First-principles data

r2SCAN run on α-Mg₃Sb₂, biaxially strained by +0.5% in the (112̄0) plane finished: wavenumber of the lowest-lying optical phonon at the Brillouin zone centre (negative if imaginary) = 76.57 cm^-1
PBEsol run on In₂AsP (P4̄m2), biaxially strained by +2.4% in the (001) plane finished: elastic strain energy = 7.070 meV/atom, average in-plane stress (σxx + σyy)/2 (tensile > 0) = 1.745 GPa
PBE run on Re₃B (Cmcm), uniaxial strain ε = -0.8% along [100] finished: length of lattice vector a = 2.881 Å, b = 9.421 Å, lattice constant c = 7.367 Å, D_calc = 18.92 g/cc, mean nearest-neighbour distance = 2.232 Å, minimum distance from Re to its nearest neighbors = 2.219 Å [expt.: Re3B (Cmcm): a = 2.89, b = 9.313, c = 7.258 Å (diffraction, on the paper's own axes); unstrained Re3B (Cmcm): density 19.66 g/cm³ (X-ray density)]
LDA run on GaAl₃O₆ (R3) finished: polycrystalline shear modulus in the Voigt-Reuss-Hill approximation = 144.0 GPa, VRH Young's modulus = 360.9 GPa, C11 = 463.6 GPa, C12 = 165.7 GPa, C13 = 122.6 GPa
rev-vdW-DF2 run on WHfTe₄ (P6̄m2) finished: DOS near EF (about ±0.2 eV) = 0.301 states/eV per atom
PBE run on HfMoN2 (P-6m2) finished: DOS near EF (about ±0.2 eV) = 0.287 states/eV per atom, ⟨vF⟩ = 2.299 10⁵ m/s
r2SCAN run on AgTe3 (Im-3m) (remark: doubtful: it includes the strain energy of another functional's geometry) finished: formation energy per atom = -0.03 eV per atom
r2SCAN run on In₄TeSeS₂, freestanding sheet finished: theoretical smallest direct gap = 1.612 eV